DFT results

compound	symmetry	case	measured	theory	remark	result
Zn3Ta2O8 (zinc tantalum oxide)	C2/c	zirconium substitutional on tantalum (Zr_Ta), 1 of 4 replaced	undoped Zn3Ta2O8 (C2/c): band gap = 4.5 eV (powder, UV-Vis diffuse reflectance)	HISS	-	theoretical widest gap near the Fermi level 4.975 eV; theoretical gap between filled and empty levels 1.063 eV; net spin moment of the cell 1 μB; largest spin moment on one atom 0.729 μB
SnGe5Se3Te3	Cm	-	-	HSE06	-	theoretical widest gap near the Fermi level 0.698 eV; theoretical gap between filled and empty levels 0.698 eV
Pt2SSe2Te	P2_1	phosphorus substitutional on selenium (P_Se) (next to 2 Pt and 1 Te), dopant: P, 6.25%	-	HSE06	-	theoretical widest gap near the Fermi level 0.803 eV; theoretical gap between filled and empty levels 0.696 eV; net spin moment of the cell 1 μB; largest spin moment on one atom 0.208 μB
KHO	P21/c	Rb substituting for K, 1 in 24	-	DD-RSH-CAM	doubtful: the cells may differ in a second way, such as a distortion that only some of them made, so their differences needn't come from the stated change	theoretical widest gap near the Fermi level 8.449 eV; theoretical gap between filled and empty levels 8.449 eV
CdHgZn2Se4	Pm	-	-	LC-ωPBE	-	theoretical widest gap near the Fermi level 5.836 eV; theoretical gap between filled and empty levels 5.836 eV
SnGeO4	C2/m	neutral germanium self-interstitial (Ge_i), cell size N_atoms = 36	-	DD-r2SCANH	-	theoretical widest gap near the Fermi level 4.144 eV; theoretical gap between filled and empty levels 4.144 eV
Be2Cd2Zn3S7 (beryllium cadmium zinc sulfide)	Cm	neutral sulfur-site vacancy (V_S) (next to 1 Be, 1 Cd and 2 Zn), cell size N_atoms = 42	-	GW (G0W0@r2SCAN)	-	theoretical widest gap near the Fermi level 3.257 eV; theoretical gap between filled and empty levels 3.257 eV
Sc2ZnSnN4	Pm	-	-	r2SCAN	-	theoretical widest gap near the Fermi level 1.201 eV; theoretical gap between filled and empty levels 1.201 eV
Ga3InPAs3	R3m	lead substitutional on indium (Pb_In), 1 of 4 replaced	-	HSE06	doubtful	theoretical widest gap near the Fermi level 0.373 eV
CdHgZn2Te4	Amm2	-	-	DD-RSH-CAM	-	theoretical widest gap near the Fermi level 1.375 eV; theoretical gap between filled and empty levels 1.375 eV
SrMnF6 (strontium manganese fluoride)	R-3m	oxygen substitutional on fluorine (O_F), 1 of 24 replaced	-	PBEsol	doubtful	theoretical widest gap near the Fermi level 0.857 eV
La3O4At	P4/mmm	Se substituting for O, 1 in 16	-	r2SCAN	-	theoretical widest gap near the Fermi level 2.402 eV; theoretical gap between filled and empty levels 2.402 eV
Pb7S3Se4	Cm	chlorine substitutional on selenium (Cl_Se) (site 1 of 4), 1 of 12 replaced	-	HSE06	-	theoretical widest gap near the Fermi level 0.813 eV; theoretical gap between filled and empty levels 0.000 eV
Al3InAs3Sb	P3m1	neutral arsenic antisite on the antimony site (As_Sb), cell size N_atoms = 32	-	HSE06	-	theoretical widest gap near the Fermi level 1.224 eV; theoretical gap between filled and empty levels 1.224 eV
ZnY6GeN8	P-42m	-	-	HSE06	-	theoretical widest gap near the Fermi level 1.478 eV; theoretical gap between filled and empty levels 1.478 eV
GaAlS2Se	Cm	-	-	PBE0	-	theoretical widest gap near the Fermi level 3.648 eV; theoretical gap between filled and empty levels 3.648 eV